DFT results

[DD-r2SCANH with spin-orbit coupling] HgHfN2 [R-3m]: calculated band gap = 1.4 eV
[HSE06] Al2Cr3N6 [P6_322]: calculated band gap = 0.3 eV
[HSE06] gallium antimonate [P-42_1m]: calculated band gap = 3.1 eV
[HSE06] RbKSn2O3 [P2_13]: calculated band gap = 1.9 eV
[r2SCAN+rVV10] K2Ba6Ge4Te5 [C2]: calculated band gap = 1.2 eV
[HSE06] LiBa2GaO4 [P3221]: calculated band gap = 5.0 eV
[DD-r2SCANH with spin-orbit coupling] LaTeCl [Pnma]: calculated band gap = 1.7 eV
[r2SCAN] ZrTa2C3 [C2/m]: calculated band gap = 0.0 eV
[evGW0] In2VO4(PO4) [Amm2]: calculated band gap = 5.7 eV
[HSE06] barium manganese arsenide [I4/mmm]: calculated band gap = 1.0 eV [experiment: band gap 0.86 eV (single crystal, infrared transmission)]
[optB86b-vdW] Zr2TeI2 [P6_3/mmc]: calculated band gap = 0.0 eV
[HSE06] GdY2Sc3O6(O2)3 [Cm]: calculated band gap = 5.4 eV
[HSE06] Hg5Cd31Te28Se8 [P-4m2]: calculated band gap = 1.0 eV
[HSE06] NpHO [R-3m]: calculated band gap = 1.9 eV
[r2SCAN] Hf3ZrSi2 [P-62m]: calculated band gap = 0.0 eV
[r2SCAN+rVV10] Rb2AgBiSe4 [Fddd]: calculated band gap = 0.0 eV
[r2SCAN+U] LaScO3 [R-3c]: calculated band gap = 4.6 eV [experiment: LaScO3 (Pnma): band gap 6.0 eV (onset of optical conductivity)]
[r2SCAN] CaBe8N6 [I4/mmm]: calculated band gap = 2.4 eV
[HSE06] BaMg3Al2Ge2O10F2 [C2]: calculated band gap = 6.2 eV
[HSE06] sodium zirconate [C2/m]: calculated band gap = 6.1 eV
[r2SCAN] Pt8Ge [P-31m]: calculated band gap = 0.0 eV
[r2SCAN] PaFeSn [F-43m]: calculated band gap = 0.0 eV
[HSE06] Ca5MgHfO8 [Immm]: calculated band gap = 5.8 eV
[HSE06] pyrite-type SnN2: calculated band gap = 2.4 eV